Compound, Symmetry, Case, Method, Remark, Result, measured
Zr6ON, R32, -, DFT-r2SCAN, -, net moment 0.00 μB per atom, -
CoGaSn, R-3m, -, "RPA on RPBE's orbitals, for r²SCAN's lowest face", -, surface energy by the RPA 1.03 J/m², -
Ti2Ru5OsAl4, P-3m1, (11-20) surface, DFT-r2SCAN, "on (11−20), with the saddle 0.46 eV below the gas", barrier to splitting gaseous N2 in r2SCAN 0.00 eV, -
CaY4GaS4, I4/m, (310)-oriented surface, DFT-r2SCAN, -, surface energy 0.73 J/m², -
(AsH3)(As4S4), P1, -, r²SCAN+rVV10, -, volume 24.1 Å³ per atom, -
Ca6Y2O9, P-3m1, -, DFT-r2SCAN, -, shear modulus 70 GPa; Young's modulus 177 GPa, -
ordered Mg0.25Zn0.75Te, I-42m, (102)-oriented surface, RPBE, relaxed again to a volume 9% larger than its try's, adsorption energy of H by RPBE 1.54 eV, -
anti-bixbyite Mg3N2, -, -, DFT-r2SCAN, -, energy of formation -0.92 eV per atom, "formation enthalpy = -110.7 kcal/mol (from heat of explosion of lead azide-metal powder mixtures, explosion calorimetry)"
NaAgAu2Hf2O6, C2/m, -, DFT-r2SCAN, -, volume 14.6 Å³ per atom, -
MnCo2Ir5, Amm2, -, DFT-r2SCAN, -, bulk modulus 273 GPa, -
orthorhombic Zr2WO4(PO4)2, -, -, DFT-r2SCAN, -, shear modulus 37 GPa; Young's modulus 93 GPa, "Young's modulus = 74 GPa (ceramic, sintered with MgO additive, about 97% dense)"
MgSiO3, Pmma, (001)-oriented surface, DFT-r2SCAN, -, surface energy 0.34 J/m², -
Ag2Cd2P3S9, C2/m, -, DFT-HSE06, -, energy of formation -0.42 eV per atom, -
Ti2Hg2N, P-3m1, -, DFT-r2SCAN, -, shear modulus 58 GPa; Young's modulus 152 GPa, -
Li2MgSnSe4, Aem2, -, r²SCAN+rVV10, -, shear modulus 14 GPa; Young's modulus 36 GPa, -
ZrSiBi, I4/mmm, -, r²SCAN+rVV10, -, net moment 0.00 μB per atom, -
W9FeAl, P4/nmm, -, DFT-r2SCAN, -, energy of formation 0.00 eV per atom, -
Ag15Ge2P15N32, I-4, -, DFT-HSE06, -, theoretical band gap with spin-orbit coupling 3.02 eV; density 6.23 g/cm³; energy above competing phases 175 meV/atom, -
V2Se9, C2/c, -, DFT-HSE06, -, theoretical least direct gap 1.74 eV, -
BaAc2GeSe2, P-3m1, -, r²SCAN+rVV10, -, net moment 0.00 μB per atom, -
LaPd3Si, P4/nmm, -, DFT-r2SCAN, -, shear modulus 46 GPa; Young's modulus 123 GPa, -
Rb2Cu3O4, C2/m, -, r²SCAN+U+rVV10, -, bulk modulus 56 GPa, -
CaNi9O10, P4/mmm, -, r²SCAN+U+rVV10, -, theoretical band gap 3.07 eV, -
FeCoSi4, P4/mmm, -, DFT-r2SCAN, -, density 4.95 g/cm³; energy above competing phases 106 meV/atom; cohesive energy 4.91 eV/atom; states at Fermi level 0.52 per eV per atom, -
SrLaAlVO6, I-4, -, r²SCAN+U, -, energy of formation -3.31 eV per atom, -
Ir3CuSn4, Pmn21, "(010) surface, slab: large", the study of adsorption in BEEF-vdW (on RPBE's structures), -, spread of the adsorption energy of H over BEEF-vdW's ensemble 0.09 eV; spread of the adsorption energy of S over BEEF-vdW's ensemble 0.18 eV; spread of the adsorption energy of H less that of S over BEEF-vdW's ensemble 0.17 eV, -
Nb2SiTe4, P21/c, -, DFT-HSE06, -, theoretical least direct gap 0.71 eV; theoretical band gap with spin-orbit coupling 0.40 eV, "band gap = 0.3 eV (monoclinic layered, single crystal, 77 K, ARPES)"
Cs2Cd6Te7, P42nm, -, r²SCAN+rVV10, -, net moment 0.00 μB per atom, -
CuPd2Te2, C2, -, DFT-r2SCAN, -, shear modulus 23 GPa; Young's modulus 62 GPa, -
MgNb3S6, P63/mcm, -, r²SCAN+rVV10, -, energy of formation -1.44 eV per atom, -
CuHgBeAlTe4, Pc, -, DFT-r2SCAN, -, bulk modulus 52 GPa, -
Ta2O5, Pnma, -, DFT-HSE06, -, theoretical band gap 4.61 eV, Ta2O5 (phase not stated): band gap = 4.0 eV